Li₂PbO₃ (#15); HSE06; lattice constant a 5.426 Å; lattice constant b 9.220 Å; lattice constant c 5.472 Å; density 7.010 g/cm³; mean distance to the nearest neighbour 2.125 Å; β of the conventional cell 111.3 ° [experiment: a = 5.45, b = 9.26, c = 5.48 Å (on the paper's own axes)]
RuIr₂NiAl₄(110) slab (#99), 10.5 Å thick; PBEsol; calculated band gap 0.00 eV